Calculated properties

compound & space group & system & theory & atomic volume [A^3/atom] & expt. \\
\hline
TlK$_{2}$Cl$_{3}$ & Immm, orthorhombic & biaxially strained by +0.5% in the (100) plane & DFT (LDA) & 29.0 & - \\
NbC & P-62m & - & DFT-r2SCAN & 12.2 & NbC (Fm-3m): volume 11.16 Å³/atom (diffraction) \\
Bi$_{7}$SbSe$_{12}$ & Pm, monoclinic & - & r²SCAN+D3(BJ) & 28.3 & - \\
MoW$_{4}$Ta & Pm, monoclinic & - & DFT-r2SCAN & 16.1 & - \\
Ga2BP3 & P3m1 & -1.2% uniaxial strain along [0001] & DFT-PBEsol & 17.0 & - \\
AlInNa$_{2}$S$_{4}$ & I-4, tetragonal & - & DFT-r2SCAN & 24.4 & - \\
PdYP & P6$_{3}$/mmc, hexagonal & - & AM05 & 18.2 & - \\
CrB-type YSi & Cmcm & -4.5% uniaxial strain along [010] & DFT-HSE06 & 20.9 & - \\
CaAgAsO$_{4}$ & I-4, tetragonal & - & DFT-PBEsol & 17.2 & - \\
AuCuBeSiSe$_{4}$ & I-4, tetragonal & - & r²SCANh & 20.9 & - \\
Al$_{4}$CuAg & P4/mmm, tetragonal & - & MACE-MPA-0 (machine-learned potential) & 17.6 & - \\
Pb$_{3}$SeTe$_{2}$ & Immm, orthorhombic & - & DFT-PBEsol & 31.7 & - \\
AgAu5Zn2 & I4/mmm & - & SOGGA & 15.9 & - \\
InZnZr$_{2}$ & P4/mmm, tetragonal & - & rev-vdW-DF2 & 20.1 & - \\
GaAl3As2PSb & Pm & - & DFT-PBEsol & 23.7 & - \\
Mo$_{6}$WNb$_{3}$ & Amm2, orthorhombic & - & PET-OMat-S (machine-learned potential) & 16.5 & - \\
InVSbF$_{6}$ & P3, trigonal & - & rVV10 & 16.6 & - \\
BeHgS2 & R3m & - & DFT-r2SCAN & 19.7 & - \\
Zn2Hg4Se3S3 & P1 & - & Stillinger-Weber (force field) & 24.7 & - \\
In$_{2}$AuSc$_{3}$ & P4/mmm, tetragonal & - & DFT-PBEsol & 20.8 & - \\
RaAlInBr6 & R3 & - & rev-vdW-DF2 & 38.0 & - \\
hafnium titanate & I4$_{1}$md, tetragonal & - & DFT-HSE06 & 11.4 & - \\
ZrAl$_{2}$PbO$_{6}$ & P-3m1, trigonal & - & MACE-MPA-0 (machine-learned potential) & 12.5 & - \\
Pd$_{2}$WTi$_{3}$ & Cmmm, orthorhombic & at 4.5 GPa & SG4 & 14.9 & - \\